Calculated properties

With PBE0, we obtain for the Hf_Zr (q = 0) defect in Hf3ZrO8 [I-42m, no. 121] (periodic cell with 48 atoms) a theoretical width of the largest electronic gap close to E_F of 6.955 eV and a theoretical electronic gap between occupied and empty levels of 6.955 eV. With HSE, we obtain for the V_S (q = 0) defect (site 1 of 2) in a sheet of As2S3 (periodic cell with 30 atoms) a theoretical width of the largest electronic gap close to E_F of 1.662 eV and a theoretical electronic gap between occupied and empty levels of 1.662 eV. With HSE, we obtain for the In_Sc (q = 0) defect in InScO3 [P63/mmc, no. 194] (periodic cell with 30 atoms) a theoretical width of the largest electronic gap close to E_F of 3.594 eV and a theoretical electronic gap between occupied and empty levels of 3.594 eV. Calculations on the Si_Ti (q = 0) defect (site 1 of 2) in La2Ti2SiO9 [C2/m, no. 12] (periodic cell with 28 atoms) with GGA-PBEsol yield a theoretical width of the largest electronic gap close to E_F of 2.913 eV and a theoretical electronic gap between occupied and empty levels of 2.913 eV. With HSE06@PBE, we obtain for Ag substituting for Si in beta-cristobalite SiO2 [I-42d] (1 in 8) a theoretical width of the largest electronic gap close to E_F of 4.465 eV, a theoretical electronic gap between occupied and empty levels of 1.578 eV, a total magnetization of the cell of 3 Bohr magnetons and a maximum site-projected spin moment of 0.827 Bohr magnetons. When undoped SiO2 (quartz, P3121) is measured, the band gap is 9.0 eV (approximate). With PBE+D3, we obtain for GaAl7As8 [P-4m2, no. 115] a theoretical width of the largest electronic gap close to E_F of 1.455 eV and a theoretical electronic gap between occupied and empty levels of 1.455 eV. Calculations on the V_Ba (q = 0) defect in NaCl-type BaTe (periodic cell with 32 atoms) with HSE yield a theoretical width of the largest electronic gap close to E_F of 1.946 eV, a theoretical electronic gap between occupied and empty levels of 0.000 eV, a total magnetization of the cell of 2 Bohr magnetons and a maximum site-projected spin moment of 0.116 Bohr magnetons. With GGA-PBEsol, we obtain for the La_Ba defect in Ba2LiInO4 [P4/mmm, no. 123] (25% La doping) a theoretical width of the largest electronic gap close to E_F of 1.513 eV and a theoretical electronic gap between occupied and empty levels of 0.000 eV. Calculations on Zn substituting for Al (site 1 of 3) in InAlPAs [P3m1] (1 in 9) with r²SCAN yield a theoretical width of the largest electronic gap close to E_F of 1.312 eV and a theoretical electronic gap between occupied and empty levels of 0.000 eV. Calculations on the As_Ge defect (next to 1 Ge and 3 Si) in GeSi2 [P1, no. 1] (1/8 substitution) with r²SCAN yield a theoretical width of the largest electronic gap close to E_F of 0.539 eV and a theoretical electronic gap between occupied and empty levels of 0.000 eV. Calculations on a nanosheet of Bi2Te2S with r²SCAN yield a theoretical width of the largest electronic gap close to E_F of 1.209 eV and a theoretical electronic gap between occupied and empty levels of 1.209 eV. With r²SCAN, we obtain for the Sn_In defect in InGaS3 [R32, no. 155] (1/6 substitution) (remark: doubtful) a theoretical width of the largest electronic gap close to E_F of 0.667 eV. Measurements on undoped InGaS3 (P61) find a band gap of 2.73 eV (imaging spectroscopic ellipsometry).